Q: What does r²SCAN give for ordered CdSe$_{0.2}$S$_{0.8}$ [R3m]?
A: The modulus of elasticity in shear is 17 GPa and the Young's modulus is 46 GPa.

Task: estimate the r²SCAN result for C$_{4}$TiV$_{3}$ [Pm$\bar{3}$m].
Answer: modulus of elasticity in shear 221 GPa and Young's modulus 535 GPa

Q: What does r²SCAN give for bismuth platinate pyrochlore?
A: The modulus of elasticity in shear is 83 GPa and the Young's modulus is 218 GPa.

Task: estimate the r²SCAN result for C$_{2}$Hf$_{3}$Rh$_{2}$ [I4/mmm].
Answer: modulus of elasticity in shear 119 GPa and Young's modulus 303 GPa

Task: estimate the r²SCAN result for AsGeLa$_{2}$ [Cmcm].
Answer: modulus of elasticity in shear 38 GPa and Young's modulus 95 GPa

Task: estimate the r²SCAN result for Zr3GaC [Pm-3m].
Answer: modulus of elasticity in shear 81.7 GPa and Young's modulus 206 GPa

When CoTi (Pm-3m) is measured, the shear modulus is 54 GPa and the Young's modulus is 143 GPa.
Task: estimate the r²SCAN result for B2 CoTi.
Answer: modulus of elasticity in shear 90 GPa and Young's modulus 226 GPa

Task: estimate the r²SCAN result for CuOZr$_{6}$ [P$\bar{1}$].
Answer: modulus of elasticity in shear 54 GPa and Young's modulus 140 GPa

Q: What does r²SCAN give for niobium monoxide (NbO) [Pm$\bar{3}$m]?
A: The modulus of elasticity in shear is 159 GPa and the Young's modulus is 395 GPa.

Task: estimate the r²SCAN result for Li$_{2}$P$_{3}$Pd$_{5}$ [C2/c].
Answer: modulus of elasticity in shear 37 GPa and Young's modulus 99 GPa

Task: estimate the r²SCAN result for In$_{2}$OSc$_{4}$ [I4/mmm].
Answer: modulus of elasticity in shear 44 GPa and Young's modulus 111 GPa

Task: estimate the r²SCAN result for HfO$_{4}$Sn [P2/c].
Answer: modulus of elasticity in shear 88 GPa and Young's modulus 230 GPa

Q: What does r²SCAN give for Zr2Fe3Ga [P63/mmc]?
A: The modulus of elasticity in shear is 76 GPa and the Young's modulus is 192 GPa.

Task: estimate the r²SCAN result for CaP$_{2}$Zn$_{2}$ [P$\bar{3}$m1].
Answer: modulus of elasticity in shear 51 GPa and Young's modulus 124 GPa

Task: estimate the r²SCAN+rVV10 result for ordered Ta$_{0.5}$Nb$_{0.5}$Te$_{2}$ [P1].
Answer: modulus of elasticity in shear 26 GPa and Young's modulus 65 GPa

Task: estimate the r²SCAN result for CsCu$_{2}$Sc$_{3}$Se$_{6}$ [C2/m].
Answer: modulus of elasticity in shear 28 GPa and Young's modulus 70 GPa

Q: What does r²SCAN give for Al$_{2}$MnSi [P6$_{3}$/mmc]?
A: The modulus of elasticity in shear is 86 GPa and the Young's modulus is 211 GPa.

Task: estimate the r²SCAN+rVV10 result for Ga$_{2}$MgN$_{4}$Sn [Pmn2$_{1}$].
Answer: modulus of elasticity in shear 84 GPa and Young's modulus 216 GPa

Task: estimate the r²SCAN result for ordered CdSe$_{0.25}$S$_{0.75}$ [Pmn2$_{1}$].
Answer: modulus of elasticity in shear 16 GPa and Young's modulus 45 GPa

Task: estimate the r²SCAN result for GeO$_{8}$Zr$_{3}$ [I$\bar{4}$2m].
Answer: modulus of elasticity in shear 64 GPa and Young's modulus 175 GPa

Task: estimate the r²SCAN result for Sc$_{7}$Si$_{2}$Te$_{2}$ [Imm2].
Answer: modulus of elasticity in shear 43 GPa and Young's modulus 109 GPa

Q: What does r²SCAN give for full-Heusler Fe$_{2}$SiTi?
A: The modulus of elasticity in shear is 171 GPa and the Young's modulus is 419 GPa.

Q: What does r²SCAN+rVV10 give for Ta$_{2}$Te$_{3}$ [C2/m]?
A: The modulus of elasticity in shear is 26 GPa and the Young's modulus is 65 GPa.

In the lab, Ti3Al (P63/mmc) shows a shear modulus of 59 GPa and a Young's modulus of 144.7 GPa.
Q: What does r²SCAN give for α2-trititanium aluminide?
A: The modulus of elasticity in shear is 65 GPa and the Young's modulus is 166 GPa.

When Ni3Si (Pm-3m) is measured, the Young's modulus is 139.3 GPa.
Task: estimate the r²SCAN result for Ni3Si [Pm-3m].
Answer: modulus of elasticity in shear 117 GPa and Young's modulus 303 GPa

Task: estimate the r²SCAN result for B2 RuGa [Pm-3m].
Answer: modulus of elasticity in shear 104 GPa and Young's modulus 270 GPa

Task: estimate the r²SCAN result for BeGeAs2 [I-42d].
Answer: modulus of elasticity in shear 58 GPa and Young's modulus 140 GPa

Task: estimate the r²SCAN+rVV10 result for lead fluoride sulfate (Pb$_{2}$(SO$_{4}$)F$_{2}$) [C2/c].
Answer: modulus of elasticity in shear 21 GPa and Young's modulus 58 GPa

Task: estimate the r²SCAN result for O$_{10}$P$_{2}$Sn$_{5}$ [P$\bar{1}$].
Answer: modulus of elasticity in shear 12 GPa and Young's modulus 30 GPa

Q: What does r²SCAN give for Zr4TiN5 [I4/m]?
A: The modulus of elasticity in shear is 159 GPa and the Young's modulus is 396 GPa.

Task: estimate the r²SCAN result for C$_{2}$SbZr$_{3}$ [P6$_{3}$/mmc].
Answer: modulus of elasticity in shear 85 GPa and Young's modulus 217 GPa

Task: estimate the r²SCAN+rVV10 result for Cu$_{2}$SiTe$_{3}$ [Imm2].
Answer: modulus of elasticity in shear 28 GPa and Young's modulus 72 GPa